Calculated properties

Calculations on 21R-SiC [R3m] with WC yield a calculated smallest direct gap of 2.889 eV. In the lab, SiC (3C, F-43m) shows a smallest direct gap of 5.8 eV (X5v-X1c critical point transition, assigned with band calculation, reflectivity). Calculations on InBNP [P3m1] with r2SCAN meta-GGA yield an energy of formation of -0.26 eV/atom. With SCAN, we obtain for O3-NaCoO2 [R-3m] a mean electron mass of 1.19 m_e. With DFT (PBE), we obtain for alpha-cristobalite silica [P41212] (uniaxially strained by +1% along [110]) (remark: doubtful: the reference from which the result counts may be unsound) a volume of 14.3 Å³/atom. Measurements on unstrained SiO2 (P41212) find a volume of 14.36 Å³/atom (301 K, diffraction). Calculations on ordered GaTe0.5Se0.5 [P3m1] with HSE06@PBE yield a calculated band gap of 0.92 eV. Experiment gives GaTe0.5Se0.5 (alloy, monoclinic, C2/m) a band gap of 1.8 eV (nanostructure, photoluminescence). Calculations on AlGa2PAs2 [I-4m2] ((001) plane strained biaxially by +3%, remaining dimensions unchanged) with GW (G₀W₀@PBEsol) yield a calculated smallest direct gap of 1.251 eV. Calculations on Sc4BN5 [C2/m] with DFT (PBE) yield a mean distance from the B site to its 6 nearest neighbours of 2.105 Å. Calculations on VHfS4 [P-6m2] (under biaxial strain of -0.8% in the (0001) plane) with PBE+D3(BJ) yield a volume of 18.7 Å³/atom.